{"formula": "Ta6PdPt", "sg": "Pm-3", "xc": "SCAN", "volume [Å³/atom]": 16.8}
{"formula": "Fe2PtNi6", "sg": "C2/m", "xc": "DFT-r2SCAN", "volume [Å³/atom]": 11.4}
{"formula": "Ni2LaMgAs2", "sg": "P-3m1, trigonal", "xc": "SevenNet-l3i5 (machine-learned potential)", "volume [Å³/atom]": 17.5}
{"formula": "AgYSe2", "sg": "P2/m, monoclinic", "xc": "PET-OMat-S (machine-learned potential)", "volume [Å³/atom]": 26.6}
{"formula": "AgGeSiP3", "sg": "Cm, monoclinic", "xc": "DFT-PBEsol", "volume [Å³/atom]": 19.8}
{"formula": "Ti3Ni4Ge2Sn2", "sg": "Immm, orthorhombic", "xc": "DFT-PBEsol", "volume [Å³/atom]": 15.0}
{"formula": "NpNa4O5", "sg": "I4/m, tetragonal", "xc": "MACE-MPA-0 (machine-learned potential)", "volume [Å³/atom]": 13.8, "experiment": "volume = 13.10 Å³/atom (298 K, diffraction)"}
{"formula": "Co4Ni3Pt2Cu", "sg": "Cm", "xc": "DFT-r2SCAN", "volume [Å³/atom]": 11.9}
{"formula": "Ti2Eu2O5", "sg": "P4/mmm, tetragonal", "xc": "DFT-PBEsol", "volume [Å³/atom]": 12.4}
{"formula": "SnGeBi2Se5", "sg": "Cm, monoclinic", "xc": "DFT-r2SCAN", "volume [Å³/atom]": 29.4}
{"formula": "NiTeS2", "sg": "R-3m, rhombohedral", "xc": "DFT-r2SCAN", "volume [Å³/atom]": 19.7}
{"formula": "NiCu4Al2", "sg": "R3m", "xc": "DFT-r2SCAN", "volume [Å³/atom]": 12.2}